With PET-OMat-S (machine-learned potential), we obtain for rhombohedral Ca₂CoPt₃ in R-3m, No. 166 (remark: not the ground state) an elastic stiffness c44 of 39.49 GPa, a VRH Poisson's ratio of 0.292, a longitudinal sound speed in the polycrystalline material of 4.088 km s⁻¹, a speed of sound (shear waves, polycrystal) of 2.215 km s⁻¹ and a Debye temperature from elastic wave velocities of 280.9 K.
Calculations on chalcopyrite AgAlS₂ with DFT (PBEsol) yield an atomic volume of 20.7 Å^3/atom. Experimentally, AgAlS2 (I-42d) has a volume of 20.80 Å³/atom (diffraction).
With r2SCAN meta-GGA, we obtain for trigonal Cd₃ZnS₂Te₂ in P3m1, No. 156 (at 4.5 GPa) an atomic volume of 26.4 Å^3/atom.
Calculations on monoclinic La₃Y₃Bi₃TeSe₂ in Cm, No. 8 with DFT (PBEsol) yield a bulk modulus B0 of 64 GPa.